## Co(AsF6)2 [P-1]
r2SCAN+U+rVV10 results
remark: without LO-TO splitting
maximum zone-center phonon frequency (no LO-TO splitting): 772 cm-1

## BaNd2O4 [Pnma]
r2SCAN results
remark: without LO-TO splitting
maximum zone-center phonon frequency (no LO-TO splitting): 561 cm-1

## Ba2Cu3O5 [Immm]
r2SCAN results
remark: without LO-TO splitting
maximum zone-center phonon frequency (no LO-TO splitting): 520 cm-1

## AsCuO4 [C2/m]
r2SCAN+rVV10 results
remark: without LO-TO splitting
maximum zone-center phonon frequency (no LO-TO splitting): 744 cm-1

## Cs3Se6Sr2U [C2/m]
r2SCAN+rVV10 results
remark: without LO-TO splitting
maximum zone-center phonon frequency (no LO-TO splitting): 184 cm-1

## B3LiS6Sr [Cc]
r2SCAN results
remark: without LO-TO splitting
maximum zone-center phonon frequency (no LO-TO splitting): 948 cm-1

## Ba(OH)I [Pnma]
r2SCAN+rVV10 results
remark: without LO-TO splitting
maximum zone-center phonon frequency (no LO-TO splitting): 3761 cm-1

## hydroxylborite (BH3Mg3O6)
r2SCAN results
remark: without LO-TO splitting
maximum zone-center phonon frequency (no LO-TO splitting): 3804 cm-1

## AgF8Sr2 [Immm]
r2SCAN results
remark: without LO-TO splitting
maximum zone-center phonon frequency (no LO-TO splitting): 591 cm-1

## F3O2Re [P2_1/c]
r2SCAN+rVV10 results
remark: without LO-TO splitting
maximum zone-center phonon frequency (no LO-TO splitting): 1077 cm-1

## GeKLaSe4 [P2_1]
r2SCAN+rVV10 results
remark: without LO-TO splitting
maximum zone-center phonon frequency (no LO-TO splitting): 303 cm-1

## Sn4SrTe5 [Immm]
r2SCAN+rVV10 results
remark: has imaginary modes; without LO-TO splitting
maximum zone-center phonon frequency (no LO-TO splitting): 167 cm-1

## Co2ScSi2 [I4/mmm]
r2SCAN results
remark: without LO-TO splitting
maximum zone-center phonon frequency (no LO-TO splitting): 490 cm-1

## Cl4FInK2 [P4/mmm]
r2SCAN+rVV10 results
remark: has imaginary modes; without LO-TO splitting
maximum zone-center phonon frequency (no LO-TO splitting): 484 cm-1

## GeS4Sr3 [Pmn2_1]
r2SCAN+rVV10 results
remark: without LO-TO splitting
maximum zone-center phonon frequency (no LO-TO splitting): 271 cm-1

## La4N2Se3 [C2/c]
r2SCAN+rVV10 results
remark: without LO-TO splitting
maximum zone-center phonon frequency (no LO-TO splitting): 526 cm-1

## CdCsPrTe3 [Cmcm]
r2SCAN+rVV10 results
remark: without LO-TO splitting
maximum zone-center phonon frequency (no LO-TO splitting): 163 cm-1

## γ-MnSe
r2SCAN results
remark: without LO-TO splitting
maximum zone-center phonon frequency (no LO-TO splitting): 214 cm-1

## In2S3 [R-3]
r2SCAN results
remark: without LO-TO splitting
maximum zone-center phonon frequency (no LO-TO splitting): 334 cm-1
lab value: In2S3 (beta, I41/amd): highest zone-centre phonon = 368 cm⁻¹ (300 K, Raman)

## C5A3 (Al6Ca5O14)
r2SCAN results
remark: without LO-TO splitting
maximum zone-center phonon frequency (no LO-TO splitting): 916 cm-1

## La4OSn2 [I4/mmm]
r2SCAN results
remark: has imaginary modes; without LO-TO splitting
maximum zone-center phonon frequency (no LO-TO splitting): 353 cm-1

## B8Bi2O15 [P-1]
r2SCAN results
remark: without LO-TO splitting
maximum zone-center phonon frequency (no LO-TO splitting): 1554 cm-1

## Li2ZrF6 [C2/c]
r2SCAN results
remark: without LO-TO splitting
maximum zone-center phonon frequency (no LO-TO splitting): 589 cm-1

## Ca6O8Sn [Fm-3m]
r2SCAN results
remark: without LO-TO splitting
maximum zone-center phonon frequency (no LO-TO splitting): 543 cm-1

## Cu3O4V [I-42m]
r2SCAN results
remark: has imaginary modes; without LO-TO splitting
maximum zone-center phonon frequency (no LO-TO splitting): 694 cm-1

## Mo2NdO8Tl [P4/nnc]
r2SCAN results
remark: without LO-TO splitting
maximum zone-center phonon frequency (no LO-TO splitting): 939 cm-1

## BeCd3Se4 [P-43m]
r2SCAN+rVV10 results
remark: without LO-TO splitting
maximum zone-center phonon frequency (no LO-TO splitting): 425 cm-1

## ZnSnF4 [P-1]
r2SCAN results
remark: without LO-TO splitting
maximum zone-center phonon frequency (no LO-TO splitting): 486 cm-1

## corundum-type O3Rh2
r2SCAN results
remark: without LO-TO splitting
maximum zone-center phonon frequency (no LO-TO splitting): 627 cm-1

## C2LaLiN4 [P2_1/m]
r2SCAN results
remark: without LO-TO splitting
maximum zone-center phonon frequency (no LO-TO splitting): 2153 cm-1

## CaO6V2 [P-31m]
r2SCAN results
remark: has imaginary modes; without LO-TO splitting
maximum zone-center phonon frequency (no LO-TO splitting): 737 cm-1
lab value: CaO6V2 (C2/m): highest zone-centre phonon = 958 cm⁻¹ (powder, Raman spectroscopy)

## CuIn2PS2 [I-4m2]
r2SCAN results
remark: without LO-TO splitting
maximum zone-center phonon frequency (no LO-TO splitting): 333 cm-1